Computed values

## Ti₆ZnGa (#200)
HSEsol results
remark: without LO-TO splitting
highest Γ-point phonon frequency: 366 cm⁻¹

## Hf₄Al₂CF (#164)
DFT (PBEsol) results
elastic constant C33: 156.1 GPa
elastic constant C44: 64.26 GPa
Poisson's ratio ν_H in the Hill approximation: 0.268
longitudinal wave velocity of the polycrystalline aggregate: 4.567 km s⁻¹
transverse elastic wave velocity in the polycrystal: 2.570 km s⁻¹
elastic Debye temperature θ_D: 335.6 K

## Li₂TiF₆ (#162)
optB88-vdW results
remark: doubtful
m_e*: 9.30 m_0

## Rb₂YScSe₄ (#10), uniaxial strain ε = +1.2% along [001]
AM05 results
energy difference ΔE with respect to the unstrained lattice: 0.707 meV per atom
σ_uniaxial (tensile > 0): 0.755 GPa

## AgLaZnIn2 (I4mm)
r2SCAN meta-GGA results
crystal density: 7.652 g/cm3
average nearest-neighbor distance ⟨d_NN⟩: 2.792 Å
length of lattice vector a: 4.485 Å
lattice constant c: 11.69 Å
d_avg (Ag site to first-shell neighbours): 2.506 Å

## GaAl₃Sb₄ (#115)
DFT (PBEsol) results
bulk modulus K: 53 GPa

## B8 BeS
HSE06+D3(BJ) results
remark: doubtful: it includes the strain energy of another functional's geometry
formation energy per atom: -0.77 eV per atom
experiment: BeS (zincblende, F-43m): formation enthalpy = -56 kcal/mol, or -1.21 eV/atom (298.15 K, solution calorimetry)

## Zr₃Se₄TeS (#8)
optB88-vdW results
atomic volume: 26.4 Å³/atom

## Cu₂CdTiS₄ (#121)
AM05 results
atomic volume: 19.9 Å³/atom

## Al₇P₃AsSb₃ (#160)
DFT (PBEsol) results
lowest optical-branch frequency at the BZ center (negative for an imaginary mode): 33.74 cm⁻¹
mean κ_lat (T = 300 K): 18.15 W m⁻¹ K⁻¹
lattice contribution to the thermal conductivity normal to the c axis at 300 K: 22.43 W m⁻¹ K⁻¹
lattice thermal conductivity κ_L along c at 300 K: 9.588 W m⁻¹ K⁻¹
Tr(κ_L)/3 at 300 K with zero isotopic mass variance: 18.30 W m⁻¹ K⁻¹

## Cs₂NaZnF₆ (#225)
SevenNet-l3i5 (machine-learned potential) results
atomic volume: 17.5 Å³/atom

## HgZn₄SeTe₄ (#8), +1.5% (001) biaxial strain, out-of-plane dimension fixed
DFT (PBEsol) results
energy difference ΔE with respect to the unstrained lattice: 4.206 meV per atom
mean biaxial stress (tension positive): 1.560 GPa

## SrZrF₆ (#225)
DFT (PBEsol) results
bulk modulus K: 51 GPa

## LaBiAl2O6 (R3)
DFT (PBEsol) results
atomic volume: 10.8 Å³/atom

## Y₃Fe₂Mg (#123)
r2SCAN meta-GGA results
remark: doubtful: it relaxed to a cell whose proportions differ from the given one's by over 8%
electronic density of states near the Fermi level (within about 0.2 eV): 0.915 states/eV per atom
DOS spin polarization near E_F: -15.91 %
G_Hill: 30.88 GPa
Hill-averaged Young's modulus: 77.03 GPa
elastic constant C11: 93.54 GPa
elastic constant C12: 40.40 GPa

## NiTe (R-3m)
HSE06+D3(BJ) results
atomic volume: 19.1 Å³/atom
experiment: NiTe (P63/mmc): volume = 18.15 Å³/atom (diffraction)

## BaSr₃Pd₄Ag₂ (#5)
PET-OMAD-S (machine-learned potential) results
transverse elastic wave velocity in the polycrystal: 1.787 km s⁻¹
elastic Debye temperature θ_D: 206.5 K

## NaLa2TaO6 (P21/c), -2.4% biaxial strain in the (010) plane
SG4 results
atomic volume: 13.4 Å³/atom

## chalcopyrite MgSiN₂
DFT-LDA results
atomic volume: 10.4 Å³/atom

## Mg₂Zn₂STe₃ (#25)
PET-MAD-S 1.6 (machine-learned potential) results
atomic volume: 28.3 Å³/atom

## InGaBAlP₄ (#6), uniaxial strain ε = -2.4% along [001]
HSE06 hybrid DFT results
atomic volume: 19.0 Å³/atom

## Sr₆Cu₂AuBi₃ (#71)
r2SCAN meta-GGA results
remark: without LO-TO splitting
highest Γ-point phonon frequency: 129 cm⁻¹

## NaCaMgInBr₆ (#146)
DFT (PBEsol) results
remark: without LO-TO splitting
highest Γ-point phonon frequency: 223 cm⁻¹

## Lu2Si2O7 (C2/m), -3% biaxial strain in the (100) plane
r2SCAN meta-GGA results
length of lattice vector a: 6.887 Å
unit-cell edge length b: 8.566 Å
lattice constant c: 4.586 Å
crystal density: 6.469 g/cm3
average nearest-neighbor distance ⟨d_NN⟩: 1.720 Å
minimum distance from Si to its nearest neighbors: 1.610 Å
experiment: Lu2Si2O7 (C2/m): a = 6.762, b = 8.835, c = 4.711 Å (293 K, X-ray diffraction, on the paper's own axes); unstrained Lu2Si2O7 (thortveitite type, monoclinic, C2/m): density = 6.23 g/cm³

## Ag₄CuNCl₂ (#71)
HSE06 hybrid DFT results
remark: doubtful: it includes the strain energy of another functional's geometry
formation energy per atom: 0.01 eV per atom

## LaCl₂I (#166)
r2SCAN meta-GGA results
m_e*: 8.35 m_0

## MnP-type PtGe (#62), -1.5% equibiaxial strain in (100)
SevenNet-0 (machine-learned potential) results
remark: without LO-TO splitting
highest Γ-point phonon frequency: 198 cm⁻¹

## BaMgAg₂In₂ (#164)
HISS results
bulk modulus K: 44 GPa

## Nb2NiAl8 (P4/mmm)
DFT (PBEsol) results
remark: without LO-TO splitting
highest Γ-point phonon frequency: 371 cm⁻¹

## LiBaOH (#129)
DFT-LDA results
formation energy per atom: -1.75 eV per atom

## BeCd₂Te₃ (#156)
r2SCAN meta-GGA results
crystal density: 5.513 g/cm3
average nearest-neighbor distance ⟨d_NN⟩: 2.644 Å
length of lattice vector a: 4.414 Å
lattice constant c: 22.01 Å
⟨d⟩ from the Be site to its 4 NNs: 2.588 Å

## ZrMn₂O₆ (#162), at the lattice parameters of TiMn₂O₆
r2SCAN meta-GGA results
remark: without LO-TO splitting
highest Γ-point phonon frequency: 864 cm⁻¹